* TiNb2WP4 (Pmm2): DFT (r2SCAN) (remark: doubtful) electron-phonon coupling constant λ 0.111, electrons' mean free path at 300 K 16.41 nm
* BaZn (Cmcm): DFT-PBEsol electron-phonon coupling constant λ 0.635, electrons' mean free path at 300 K 3.416 nm
* Mo (Im-3m), +1% uniaxial strain along [110]: DFT (r2SCAN) electron-phonon coupling constant λ 0.422, electrons' mean free path at 300 K 13.13 nm [observed: Mo (bcc, Im-3m): electron–phonon coupling constant = 0.41 (by McMillan's formula, Coulomb pseudopotential taken as 0.13)]
* TiMo3 (Immm): DFT (r2SCAN) electron-phonon coupling constant λ 0.320, electrons' mean free path at 300 K 11.09 nm
* HfTaNb (Imma), lattice parameters set to HfTaW values: DFT (r2SCAN) (remark: doubtful) electron-phonon coupling constant λ 1.765, electrons' mean free path at 300 K 0.833 nm [observed: unstrained HfTaNb (alloy, Im-3m): electron–phonon coupling constant = 0.868 (by McMillan's formula, McMillan formula)]
* CaIrZn (Imma): DFT (r2SCAN) electron-phonon coupling constant λ 0.967, electrons' mean free path at 300 K 2.537 nm
* Pt7In (Fm-3m): DFT (r2SCAN) electron-phonon coupling constant λ 0.440, electrons' mean free path at 300 K 4.933 nm
* InCu4Sn (F-43m): DFT (r2SCAN) electron-phonon coupling constant λ 0.305, electrons' mean free path at 300 K 15.50 nm
* cubic tantalum(IV) carbide, (110) in-plane biaxial strain of +1.6%, no out-of-plane cell relaxation: DFT (r2SCAN) (remark: doubtful) electron-phonon coupling constant λ 1.192, electrons' mean free path at 300 K 2.821 nm [observed: unstrained TaC (Fm-3m): electron–phonon coupling constant = 0.62]
* Li2AgAl (F-43m): DFT (r2SCAN) electron-phonon coupling constant λ 0.371, electrons' mean free path at 300 K 13.67 nm
* Ta3W4Ru (Pmm2): DFT (r2SCAN) electron-phonon coupling constant λ 0.620, electrons' mean free path at 300 K 3.099 nm
* TaNbVN3 (Amm2): DFT-PBEsol (remark: doubtful) electron-phonon coupling constant λ 0.107, electrons' mean free path at 300 K 18.20 nm
* TiAl7 (P2/m): DFT (r2SCAN) electron-phonon coupling constant λ 0.412, electrons' mean free path at 300 K 9.951 nm
* Ti3CuB4 (Pmmm): DFT (r2SCAN) electron-phonon coupling constant λ 0.432, electrons' mean free path at 300 K 9.676 nm
* WMoPt2 (Pmmm): DFT (r2SCAN) electron-phonon coupling constant λ 0.651, electrons' mean free path at 300 K 4.442 nm
* PtPd3Ge2Si2 (Amm2), lattice parameters set to PtNi3Ge2Si2 values: DFT-PBEsol electron-phonon coupling constant λ 0.221, electrons' mean free path at 300 K 18.03 nm